Task: estimate the DD-r²SCANH+SOC result for LaTiBiO6 (P312) (cell parameters taken from LaZrBiO6).
Answer: calculated minimum direct energy gap 3.786 eV

Q: What does r2SCAN give for IrPSe (Pmn21)?
A: The density is 9.782 g/cc, the mean nearest-neighbor separation is 2.346 Å, the unit cell dimension a is 3.692 Å, the lattice constant b is 4.767 Å, the c lattice constant is 5.828 Å and the mean bond length between the Se site and its 4 nearest neighbours is 2.473 Å.
In the lab, IrPSe (pyrite type, P213) shows a density of 10.3 g/cm³ (298 K, ordered, X-ray density).

Task: estimate the r2SCAN result for K2Li2ZrTe4 (C222).
Answer: mean high-frequency relative permittivity 4.573 and isotropically averaged refractive index n(λ → ∞) 2.139

Q: What does PET-MAD-S 1.6 (machine-learned potential) give for Sr2Zn (I4/mcm)?
A: The enthalpy of formation is -0.1 eV per atom.

Task: estimate the HSE06 result for Ta2V3W (R-3m).
Answer: enthalpy of formation -0.2 eV per atom

Q: What does HISS give for Cd2Mg2SeS3 (C2)?
A: The electron effective mass m* is 0.23 m_0.

Task: estimate the r2SCAN result for Mg3Zn5S7Se (P3m1).
Answer: directional harmonic mean hole mass ⟨1/mh*⟩⁻¹ 0.488 m_0

Q: What does r2SCAN give for ScAgTe2 (P-421m)?
A: The minimum optical phonon frequency ω_min at the Γ point (imaginary modes negative) is 41.60 1/cm, the average lattice thermal conductivity at room temperature is 1.149 W m-1 K-1, the 300 K lattice thermal conductivity (LTC) transverse to the c axis is 1.151 W m-1 K-1, the lattice thermal conductivity in the c direction at room temperature is 1.144 W m-1 K-1 and the average κL at room temperature (isotopically pure) is 1.151 W m-1 K-1.

Task: estimate the r2SCAN result for HfZr2SnC4 (P3m1).
Answer: electron effective mass m* 0.55 m_0

Task: estimate the r²SCAN+SOC result for SrAuIn2Ge (I4mm).
Answer: V/N 24 A^3/atom

Task: estimate the PET-MAD-S 1.6 (machine-learned potential) result for KTlSeS (Ima2) (uniaxial strain ε = +0.75% along [010]).
Answer: V/N 28 A^3/atom

Task: estimate the MACE-MPA-0 (machine-learned potential) result for SrLa2AlC (P4/mmm).
Answer: V/N 28 A^3/atom

Q: What does r2SCAN give for LaCuOTe (P4/nmm) (cell parameters taken from AcCuOTe) (remark: without LO-TO splitting)?
A: The highest-frequency Γ mode without LO–TO splitting is 386 1/cm.

Task: estimate the PBEsol result for Be2Si2Bi3Sb (C2).
Answer: minimum optical phonon frequency ω_min at the Γ point (imaginary modes negative) 53.48 1/cm

Q: What does MVS give for Fe9SnSi2 (Immm)?
A: The electronic density of states near the Fermi level (within about 0.4 eV) is 0.682 states/eV per atom, the spin polarization around the Fermi energy is -50.43 % and the largest single-site spin moment (m_max) is 2.732 Bohr magnetons.

Task: estimate the LDA result for LiO (C2/m).
Answer: V/N 8 A^3/atom
Experiment gives LiO (P63/mmc) a volume of 8.37 Å³/atom (diffraction).